Calculations on the (10-10) surface plane of CdPbTe2 in R-3m (film thickness 3.9 Å) with PBEsol yield an E_vac − EF of 4.19 eV.

Calculations on the (11-20) surface plane of SnPbSSe in R3m (film thickness 4.2 Å) with LDA (remark: doubtful: it includes the strain energy of another functional's geometry) yield a surface energy γ of 0.39 J/m2.

With SevenNet-l3i5+D3(BJ) (machine-learned potential), we obtain for the (11-20) surface of CdMgSSe in R3m (6.3 Å film) a surface energy γ of 0.64 J/m2.

Calculations on Hf3Ge3N8 in R3 with PBE yield a cell parameter a of 10.12 Å and a unit cell dimension c of 6.446 Å.

With SCAN, we obtain for the (110) surface plane of AlGaSc2N4 in P4/mmm (film thickness 8.7 Å) an E_vac − E_VBM of 3.89 eV.

With PBE, we obtain for Ru3Co3Lu2B4 in Cmmm an average volume per atom of 12.0 A^3/atom.

With r2SCAN, we obtain for ScCdAlO4 in R3m a calculated largest spacing between adjacent energy levels near the Fermi level of 2.633 eV and a calculated E_gap (HOMO-LUMO) of 2.633 eV.

Calculations on a neutral Pt vacancy in Janus PtSSe in P3m1 (27-atom cell) with PBE (remark: doubtful) yield an electronic DOS in a window of about ±0.4 eV centered on the Fermi energy of 0.254 states/eV per atom.

With HSE06@PBE, we obtain for the (110) surface of LaSO in Cmce (8.0 Å film) a calculated E_gap of 3.02 eV. Measurements on bulk LaSO (Cmce) find a band gap of 2.56 eV (powder, diffuse reflectance).

With PET-MAD-S 1.6 (machine-learned potential), we obtain for D022 NbPd3 in I4/mmm a formation energy per atom of -0.44 eV atom⁻¹.

With LDA, we obtain for the (110) surface plane of chalcopyrite GaCuSe2 (film thickness 4.0 Å) an E_vac − E_VBM of 5.87 eV.

Calculations on a sheet of Pb3SnO4 in Pm (1 layer) with PBE+D3(BJ) yield a cleavage energy of 0.44 J/m2.